Simulation summary

In the lab, Ni2V (Immm) shows a volume of 11.57 Å³/atom (diffraction). Within DFT-PBEsol, MoPt2-type Ni2V is found to have an average volume per atom of 11.0 Å3/atom.